{"formula": "Sc3Co3Ga8", "sg": "Immm", "xc": "DFT-r2SCAN", "V/N [Å³ per atom]": 15.6}
{"formula": "cubic Co₂₁B₆Sb₂", "sg": "Fm3̄m", "experiment": "volume = 10.25 Å³/atom (diffraction)", "xc": "DFT-r2SCAN", "V/N [Å³ per atom]": 10.0}
{"formula": "cubic Nb₂CrRu", "sg": "Fm3̄m", "xc": "DFT-r2SCAN", "V/N [Å³ per atom]": 15.2}
{"formula": "tetragonal Cu₅Zn₄Ga", "sg": "P4/mmm", "xc": "DFT-r2SCAN", "V/N [Å³ per atom]": 12.6}
{"formula": "monoclinic C₆H₄CuN₆O₄", "sg": "C2/m", "experiment": "volume = 12.13 Å³/atom (298 K, diffraction)", "xc": "r2SCAN+rVV10", "V/N [Å³ per atom]": 11.7}
{"formula": "triclinic AgCuPu₂O₈", "sg": "P1̄", "xc": "r2SCAN+U", "V/N [Å³ per atom]": 12.9}
{"formula": "tetragonal Ca₂Au₇In", "sg": "P4̄m2", "xc": "DFT-r2SCAN", "V/N [Å³ per atom]": 21.7}
{"formula": "tetragonal Ti₄Ir₅Al", "sg": "P4/mmm", "xc": "DFT-r2SCAN", "V/N [Å³ per atom]": 14.7}